How well do first-principles methods describe La2O2Se (P-3m1)?

Volume
- calculated, DFT (PBEsol): 20.11 Å³/atom
- calculated, DFT-LDA: 19.69 Å³/atom
- calculated, MACE-MPA-0 (machine-learned potential): 20.85 Å³/atom
- calculated, HSEsol: 20.1 Å³/atom
- calculated, PET-OMat-S (machine-learned potential): 20.91 Å³/atom
- calculated, r2SCAN+D4: 20.64 Å³/atom
- calculated, PET-OMat-S+D3(BJ) (machine-learned potential): 20.37 Å³/atom
- calculated, HSE06 hybrid DFT: 20.58 Å³/atom
- calculated, DFT (PBE): 20.93 Å³/atom
- calculated, optB88-vdW: 20.85 Å³/atom
- calculated, SevenNet-0+D3(BJ) (machine-learned potential): 20.34 Å³/atom
- calculated, CHGNet 0.3.0 (machine-learned potential): 21.17 Å³/atom
- calculated, r2SCAN+D3(BJ): 20.51 Å³/atom
- calculated, r2SCAN meta-GGA: 20.81 Å³/atom
- expt.: 20.44 Å³/atom (diffraction)

Lattice constant c
- calculated, DFT (PBEsol): 7.093 Å
- calculated, DFT (PBE): 7.183 Å
- calculated, r2SCAN meta-GGA: 7.166 Å
- expt.: 7.124 Å (diffraction)

Lattice constant a
- calculated, r2SCAN meta-GGA: 4.089 Å
- calculated, DFT (PBE): 4.098 Å
- calculated, DFT (PBEsol): 4.046 Å
- expt.: 4.07 Å (hexagonal La2O3 type)